DFT results

crystal  symmetry  theory  remark  result  observed
hexagonal Ga₃Sc₅  #193  r²SCAN+rVV10  -  V/N 20.8 Å3/atom  -
orthorhombic Ba₅B₃O₉F  #62  PBEsol  -  V/N 15.9 Å3/atom  volume = 16.12 Å³/atom (293 K, diffraction)
BiTeI  P3m1  HSEsol  the highest of several in any direction  LO phonon frequency at Γ 159 cm^-1  -
hexagonal TiBaSi₃O₉  #188  PBE  -  cell length a 6.710 Å; c lattice constant 9.883 Å  a = 6.641, c = 9.758 Å (benitoite)
BaHgS2  Pmc21  revTPSS  -  cell length a 4.254 Å; unit-cell parameter b 14.388 Å; c lattice constant 7.359 Å  a = 4.217, b = 14.409, c = 7.335 Å (296 K, diffraction, on the paper's own axes)
rock-salt ZrC  Fm-3m  PBE+D3  -  bulk modulus 233 GPa  bulk modulus = 214.2 GPa (NaCl type (B1), 298 K, sample density 6.118 g/cm3)
rhombohedral chromium(III) fluoride (CrF₃)  #167  r²SCAN+U  in its own antiferromagnetic order  total magnetic moment per atom 0.00 Bohr magnetons per atom  -
weissbergite (thallium antimony sulfide)  #2  vdW-DF3-opt2  -  E_form -0.38 eV per atom  -
almandine (Al₂Fe₃Si₃O₁₂)  -  r²SCAN0  -  calculated band-gap energy 5.25 eV  -
TiAu2  I4/mmm  r²SCAN+D3  in its own antiferromagnetic order  total magnetic moment per atom 0.00 Bohr magnetons per atom  -
wakefieldite (yttrium orthovanadate)  -  r²SCAN  -  V/N 13.3 Å3/atom  volume = 13.28 Å³/atom (diffraction)
alpha-sodium tetraborate  #2  BEEF-vdW  -  E_form -2.35 eV per atom  formation enthalpy = -777.7 kcal/mol (298 K, crystalline)